Simulation summary

* InGaAlSb₃ (indium gallium aluminum antimonide) [Imm2], shear strain of +3% between the [010] and [100] directions: PET-OMat-S (machine-learned potential) (remark: without LO-TO splitting) highest zone-center phonon frequency 305 cm-1
* OsFeSb₃As [Pm]: SevenNet-l3i5 (machine-learned potential) (remark: without LO-TO splitting) highest zone-center phonon frequency 270 cm-1
* C15 TaV₂: PBE (remark: without LO-TO splitting) highest zone-center phonon frequency 358 cm-1
* Pd-Pt-Ni compound Pd₂Pt₃Ni₃ [Pmmm]: EAM (force field) (remark: without LO-TO splitting) highest zone-center phonon frequency 243 cm-1
* Zn2CdO3 [Cmc21], +3% biaxial strain in the (001) plane, other dimensions held: PBE (remark: without LO-TO splitting) highest zone-center phonon frequency 458 cm-1
* indium monophosphide, ε_[110] = -1%, uniaxial: PBEsol (remark: without LO-TO splitting) highest zone-center phonon frequency 298 cm-1; vs lab value: unstrained InP (zincblende, F-43m): highest zone-centre phonon 308.2 cm⁻¹ (4.2 K, quoted from earlier work)
* YInGa₂O₆ (yttrium indium gallium oxide) [Cm]: SevenNet-l3i5 (machine-learned potential) (remark: without LO-TO splitting) highest zone-center phonon frequency 652 cm-1
* ordered ZnS₀.₅Te₀.₅ [P3m1]: PBEsol (remark: without LO-TO splitting) highest zone-center phonon frequency 309 cm-1
* indium monobismuthide [P4/nmm]: PBE+D3(BJ) (remark: doubtful: the pseudopotential, basis or grid may have caused an error; without LO-TO splitting) highest zone-center phonon frequency 126 cm-1
* HfZrCl4F4 [P2]: LDA (remark: without LO-TO splitting) highest zone-center phonon frequency 676 cm-1
* zinc-blende HgSe [F-43m], -1.2% biaxial strain in the (111) plane: PBEsol (remark: without LO-TO splitting) highest zone-center phonon frequency 132 cm-1; vs lab value: unstrained HgSe (F-43m): highest zone-centre phonon 132 cm⁻¹ (far-infrared reflectivity)
* In₃Pb₂Se₂ (indium lead selenide) [R3̄m]: MACE-MPA-0 (machine-learned potential) (remark: doubtful: it relaxed to a cell whose proportions differ from the given one's by over 8%; without LO-TO splitting) highest zone-center phonon frequency 135 cm-1
* GeGa2Te4 [I-4m2]: LDA (remark: without LO-TO splitting) highest zone-center phonon frequency 164 cm-1
* ordered W₀.₅Mo₀.₅ [Cmmm], ε_biax = +1% in the (100) plane: PBEsol (remark: without LO-TO splitting) highest zone-center phonon frequency 240 cm-1
* Ti₃VO₈ (titanium vanadium oxide) [Cm]: MACE-MPA-0+D3(BJ) (machine-learned potential) (remark: without LO-TO splitting) highest zone-center phonon frequency 810 cm-1
* gallium mononitride, ε_biax = +1.5% in the (0001) plane: PET-OMat-S (machine-learned potential) (remark: without LO-TO splitting) highest zone-center phonon frequency 656 cm-1; vs lab value: unstrained GaN (P63mc): highest zone-centre phonon 692 cm⁻¹ (300 K, inelastic x-ray scattering)
* Ag-In-Au-Sn compound AgIn₄AuSn₄ [C2]: PET-OMat-S (machine-learned potential) (remark: without LO-TO splitting) highest zone-center phonon frequency 138 cm-1
* Al₅GaP₆ (aluminum gallium phosphide) [P31m], ε_biax = +0.8% in the (0001) plane: PET-MAD-S 1.6 (machine-learned potential) (remark: without LO-TO splitting) highest zone-center phonon frequency 428 cm-1
* Sn₂ZrTiO₆ (tin zirconium titanium oxide) [Pmm2]: LDA (remark: without LO-TO splitting) highest zone-center phonon frequency 754 cm-1
* B₃NP₂ [P3m1]: PET-OMAD-S (machine-learned potential) (remark: without LO-TO splitting) highest zone-center phonon frequency 978 cm-1
* In₃Ga₂AlP₆ (indium gallium aluminum phosphide) [P3m1]: GFN1-xTB (tight binding) (remark: without LO-TO splitting) highest zone-center phonon frequency 387 cm-1
* InGaO₃ (indium gallium oxide) [R3̄], ε_biax = -2% in the (0001) plane: PBE (remark: without LO-TO splitting) highest zone-center phonon frequency 634 cm-1
* In2CH2 [I-4m2]: PBEsol (remark: without LO-TO splitting) highest zone-center phonon frequency 1329 cm-1
* GeHfO3 [Amm2]: PET-OMat-S (machine-learned potential) (remark: without LO-TO splitting) highest zone-center phonon frequency 608 cm-1